First-principles data

| crystal | space group | system | functional | remark | result | expt. |
|---|---|---|---|---|---|---|
| (101̄0) GaPt₂Mg surface | P6₃/mmc | 11.0 Å thick | HSE06 | - | calculated Eg 0.00 eV | - |
| Mn3Fe3Ge2 | P-6m2 | - | r2SCAN | - | DOS within ~0.4 eV of EF 0.726 states/eV per atom; spin polarisation near the Fermi level -33.65 %; maximum spin magnetic moment on a single atom 3.386 μB | - |
| (0 1 0) MoCuO₄-III surface | - | 9.7 Å thick | optB88-vdW | not the ground state | DOS within ~0.2 eV of EF 0.440 states/eV per atom; spin polarisation near the Fermi level -33.49 %; maximum spin magnetic moment on a single atom 0.519 μB | - |
| KNO2 | P21/c | (010) surface, 9.5 Å film | HSE06 | - | calculated Eg 4.26 eV | - |
| (112̄0) Zn₂KCsAs₂ surface | P3̄m1 | 6.3 Å thick | HSE06 | - | surface formation energy 0.40 J/m^2 | - |
| tetragonal MoSrO₄ | - | Mg atom occupying a Sr lattice site (Mg_Sr), substitution level 1/4 | HSE06 | - | substitution energy E_sub 2.49 eV | - |
| Zn₂HgMgSe₄ | I4̄2m | Ag atom occupying a Zn lattice site (Ag_Zn), substitution level 1/8 | r2SCAN | - | calculated largest energy gap near the Fermi level 1.238 eV; calculated HOMO-LUMO gap 0.000 eV | - |
| Cr₃W₅N₈ | P3m1 | C atom occupying a N lattice site (C_N) (site 1 of 8), with 12.5% carbon | v2-sregTM | - | DOS within ~0.4 eV of EF 0.474 states/eV per atom; spin polarisation near the Fermi level 13.56 %; net magnetic moment of the simulation cell (spin only) 5.374 μB; maximum spin magnetic moment on a single atom 1.886 μB | - |
| InCeLaGe₂ | Cmmm | - | PBEsol | - | mean nearest-neighbour (NN) distance of cerium for a coordination number of 15 3.457 angstrom | - |
| (1 1 0) Ga₂ScLa surface | Fm3̄m | 7.5 Å thick | LDA | - | E_vac − EF 3.85 eV | - |
| (1 0 1) Sr₂Sb₂Te surface | I4/mmm | 12.5 Å thick | r2SCAN+SOC | - | E_vac − E_VBM 2.63 eV | - |
| Co₂NbTaP₂ | Pmn2₁ | - | r2SCAN | - | mean nearest-neighbour (NN) distance of niobium for a coordination number of 13 2.740 angstrom | - |
| Al₃GaN₄ | P4̄m2 | neutral Al monovacancy (V_Al) (site 2 of 2), 32-atom host supercell | LDA | - | net magnetic moment of the simulation cell (spin only) 0.936 μB; maximum spin magnetic moment on a single atom 0.158 μB | - |
| SnGe₃Si₂N₈ | R3̄m | neutral Sn monovacancy (V_Sn), 56-atom host supercell | HSE06 | - | calculated largest energy gap near the Fermi level 0.728 eV; calculated HOMO-LUMO gap 0.000 eV; net magnetic moment of the simulation cell (spin only) 4 μB; maximum spin magnetic moment on a single atom 0.453 μB | - |
| Sb₆S₄Se₂Te₃ | Cm | sheet, N = 2 layers | LDA | doubtful | E_vac − E_CBM 4.72 eV | - |
| rhombohedral perovskite CrLaO₃ | - | - | r2SCAN | not the ground state | formation enthalpy -3.20 eV atom⁻¹ | CrLaO3 (Pnma): formation enthalpy = -1536 kJ/mol (298.15 K, from solid-state cell emf measured at 875-1175 K) |
| Zn₄Mg | C2/m | In atom occupying a Zn lattice site (In_Zn) (site 1 of 2), substitution level 1/24 | LDA | doubtful | DOS within ~0.4 eV of EF 0.296 states/eV per atom | - |
| (0 0 1) MnVZr₂Ge₂ surface | P4̄m2 | 21.2 Å thick | r2SCAN | doubtful | magnetic moment per atom 0.33 Bohr magnetons per atom | - |
| AlPt₃ | Pm3̄m | Pd atom occupying an Al lattice site (Pd_Al), substitution level 1/8 | r2SCAN+SOC | - | DOS within ~0.4 eV of EF 0.716 states/eV per atom | - |
| Cu₂NiPd | R3̄m | - | PBEsol | - | DOS within ~0.2 eV of EF 0.748 states/eV per atom; Fermi-surface average of vF 4.024 10⁵ m/s; Hill shear modulus 75.62 GPa; modulus of elasticity (Hill average) 200.5 GPa; single-crystal elastic constant C11 319.6 GPa; single-crystal elastic constant C12 132.2 GPa | - |
| Al₈Co₄Sc | Immm | Hg atom occupying an Al lattice site (Hg_Al) (next to 5 Al, 4 Co and 1 Sc), substitution level 1/16 | PBEsol | doubtful: it relaxed to a cell whose proportions differ from the given one's by over 8% | substitution energy E_sub 1.12 eV | - |
| Ru₄VSi₃ | P4/mmm | - | PBEsol | - | calculated Eg 0.00 eV | - |
| VNi₂AgS₄ | P4̄2m | Cd atom occupying a vanadium lattice site (Cd_V), substitution level 1/4 | HSEsol | - | net magnetic moment of the simulation cell (spin only) 11 μB; maximum spin magnetic moment on a single atom 1.304 μB | - |
| φ-In₂Ag | I4/mcm | Ni atom occupying an In lattice site (Ni_In), substitution level 1/16 | r2SCAN+rVV10 | - | DOS within ~0.4 eV of EF 0.380 states/eV per atom | - |